DFT results

SevenNet-l3i5 (machine-learned potential) run on tetragonal InAgS₂, -3% biaxial strain in the (110) plane, other dimensions held (remark: without LO-TO splitting) finished: highest optical phonon frequency at Γ = 321 cm^-1
PET-OMat-S (machine-learned potential) run on intermetallic Sc₂AlBi₃ (space group P6̄m2) (remark: doubtful: it relaxed to a cell whose proportions differ from the given one's by over 8%) finished: cell volume per atom = 28.3 A^3/atom
rSCAN run on Ga₂Al₂SiO₈ (space group C2/m) (remark: doubtful: it includes the strain energy of another functional's geometry) finished: E_f = -2.77 eV atom⁻¹
HSE06 run on ordered ScGa₀.₅Al₀.₅O₃ (space group P6̄m2) finished: calculated bandgap = 5.00 eV
PBEsol run on ordered Al₀.₅Ga₀.₅BAs₂ (space group P4̄2m) (remark: without LO-TO splitting) finished: highest optical phonon frequency at Γ = 606 cm^-1
PBEsol run on ordered Sn₀.₅Si₀.₅O₂ (space group Pmmm), at 5 GPa finished: cell volume per atom = 9.9 A^3/atom
HSE06@PBE run on ordered Ga₀.₇₅Al₀.₂₅N (space group Pm), at 10 GPa finished: calculated E_g^dir = 4.142 eV [experimental value: Ga0.75Al0.25N (alloy, P63mc): band gap = 3.95 eV (film, 106 nm, 300 K, spectroscopic ellipsometry)]
MACE-MPA-0 (machine-learned potential) run on rutile SnO2 (space group P42/mnm), +1% biaxial strain in the (001) plane finished: cell volume per atom = 12.7 A^3/atom [experimental value: unstrained SnO2 (P42/mnm): volume = 11.92 Å³/atom (diffraction)]
PBE+D3(BJ) run on W3SnSe8 (space group Pmm2) finished: DOS near E_F (about ±0.4 eV) = 0.243 states/eV per atom
MACE-MPA-0 (machine-learned potential) run on MnVO₃ (manganese vanadium oxide) (space group R3c) (remark: doubtful: it relaxed to a cell whose proportions differ from the given one's by over 8%) finished: cell volume per atom = 11.0 A^3/atom
PBEsol run on intermetallic NiCu₃ (space group C2/m) finished: average Ni-site bond length (12 nearest neighbors) = 2.496 angstrom
PBEsol run on MnTiCl₆ (manganese titanium chloride), 2D sheet, -1.2% biaxial strain in its plane finished: mean nearest-neighbor separation = 2.358 angstrom, thickness excluding van der Waals radii = 2.744 angstrom, shortest Ti–neighbor distance in the first coordination shell = 2.345 angstrom, maximum distance from Ti to its first-shell neighbors = 2.345 angstrom
PBE+D3(BJ) run on FeOCl-type ZrNBr finished: density ρ = 4.793 g cm⁻³, mean nearest-neighbor separation = 2.345 angstrom, lattice constant a = 3.603 angstrom, lattice parameter b = 4.108 angstrom, c = 8.667 angstrom, average Br-site bond length (2 nearest neighbors) = 2.757 angstrom [experimental value: a = 4.116, b = 3.581, c = 8.701 Å (on the paper's own axes)]
EAM (force field) run on intermetallic FeAg (space group R3̄m), +1.6% biaxial strain in the (10-10) plane, other dimensions held finished: strain-induced change in total energy = 7.018 meV per atom, average in-plane normal stress (+ tensile, − compressive) = 4.638 GPa
MACE-MPA-0 (machine-learned potential) run on MoSSe, 2D sheet, +1.6% uniaxial strain in its plane, at right angles to a shortest lattice vector, other dimensions held finished: strain-induced change in total energy = 3.145 meV per atom, in-plane uniaxial stress (+ tensile, − compressive) = 1.995 N/m
PET-OMat-S (machine-learned potential) run on intermetallic MnFePdNi₉ (space group Amm2) finished: cell volume per atom = 11.4 A^3/atom